OFR2 gives VCoSi [P-62m] (on the lattice of MnCoSi) an electronic density of states near the Fermi level (within about 0.2 eV) of 0.821 states/eV per atom, a spin polarization ratio near the Fermi energy of 21.81 % and a maximum site-projected spin moment of 0.551 Bohr magnetons.
r²SCAN predicts that CrN [P-6m2] has an electronic density of states near the Fermi level (within about 0.2 eV) of 0.693 states/eV per atom, an average electron speed at the Fermi level of 3.359 10⁵ m/s and a total energy with respect to the P63/mmc structure of 23.04 meV atom⁻¹.
r²SCAN gives RuCo3 [P-6m2] a computed energy band gap of 0.00 eV.
LDA (VWN) predicts that MnAl [Pm-3m] ((001)-plane biaxial strain: +2.4%) has a net spin moment of 0.90 Bohr magnetons per atom.
r²SCAN predicts that Tl2MnSiTe4 [I-42m] has a volume of 32.0 A^3/atom.
MACE-MPA-0 (machine-learned potential) gives Ta8Ru3Cd [P4/mmm] a volume of 17.3 A^3/atom.
r²SCAN gives Y2GaAl4Si [Amm2] a longest Al bond length in the first coordination shell of 3.400 Å.
DFT-LDA predicts that In3GaAs2Sb2 [Pmm2] has a volume of 29.2 A^3/atom.
HSE predicts that ZnCdMnNbO6 [P1] (ferromagnetic (010) sheets with alternating magnetization) has a maximum site-projected spin moment of 3.747 Bohr magnetons.
WC gives RbScS2 [P6_3/mmc] (remark: doubtful: it includes the strain energy of another functional's geometry) an enthalpy of formation of -1.97 eV per atom.
r²SCAN gives BaAl2TiO6 [P4/mmm] an effective mass of electrons of 1.05 m0.
r²SCAN predicts that Hg2SnGeSb3P [P1] has a volume of 30.6 A^3/atom.
r²SCAN predicts that Nb7Si [I4/mmm] has a volume of 17.4 A^3/atom.
In the lab, unstrained TiO (Fm-3m) shows a volume of 9.11 Å³/atom (diffraction). PET-OMat-S (machine-learned potential) gives ε-TiO ((0001)-plane biaxial strain: +0.75%) a volume of 10.6 A^3/atom.
r2SCAN+rVV10 predicts that Ti3PtS6Se2 [P3m1] has an electronic density of states near the Fermi level (within about 0.4 eV) of 0.256 states/eV per atom.
PBEsol+U gives Zn2CrAl3O8 [R-3m] a net spin moment of 0.21 Bohr magnetons per atom.
GGA-PBEsol gives SnGe11 [C222] ((010)-plane biaxial strain: -1.5%) a volume of 23.4 A^3/atom.
r²SCAN gives SnTaO3 [C2] (+1.6% biaxial strain in the (100) plane) a longest Ta bond length in the first coordination shell of 2.026 Å and an out-of-plane strain ε⊥ for the (100) orientation of -1.372 %.
HSE gives CdZnGe2As4 [I-4] (+1.6% uniaxial deformation along [001]) a computed energy band gap of 0.71 eV.
PET-OMat-S (machine-learned potential) predicts that ordered Mn8Sn0.5Ge0.5 [C2/m] (+1.2% uniaxial deformation along [010]) has a volume of 11.6 A^3/atom.
r²SCAN predicts that Hg2Zn2STe3 [Pmmm] has a volume of 24.6 A^3/atom.
HSE gives a freestanding sheet of AmOBr (biaxially strained in plane by +0.75%) (remark: doubtful) a computed energy band gap of 2.22 eV.
r²SCAN gives Au3In2 [Fddd] a volume of 21.3 A^3/atom.
HSE gives Ca2Ni3 [P-3m1] (fixed Sr2Ni3 cell) an electronic density of states near the Fermi level (within about 0.2 eV) of 0.581 states/eV per atom.
GGA-PBEsol predicts that ScGaF6 [R-3] has a volume of 13.9 A^3/atom.
r²SCAN predicts that V2MoO6 [P-31m] has a crystallographic density Dx of 5.366 g/cm3, a mean nearest-neighbour distance of 1.955 Å, a unit-cell edge length a of 4.861 Å, a c of 4.443 Å and a mean bond length between the V site and its 6 nearest neighbours of 1.954 Å.
GLLB-SC predicts that SrTe3 [P-42_1m] has a mh* (harmonic average over directions) of 1.125 m0.
r2SCAN+D3(BJ) gives C4H16Cl4FeN2 [P2_1/c] (P = 2 GPa) a longest Fe bond length in the first coordination shell of 2.310 Å and a (V − V0)/V0 of -12.12 %.
HSE06+BSE gives H2Ca2O3 [P-3m1] a median energy of optical excitations of 8.984 eV.
rSCAN predicts that ZrNbN [P4/nmm] has an electronic density of states near the Fermi level (within about 0.2 eV) of 0.451 states/eV per atom.
PBEsol+DMFT predicts that TiBi2ScO6 [R3] (fixed TiBi2FeO6 cell) has a largest persistent d-electron local moment in the paramagnet of 0.630 Bohr magnetons, a maximum equal-time d-shell moment of 1.321 Bohr magnetons and a mass enhancement m*/m of 2.577.
PET-MAD-S 1.6 (machine-learned potential) predicts that PtAsS [P213] has a volume of 17.9 A^3/atom.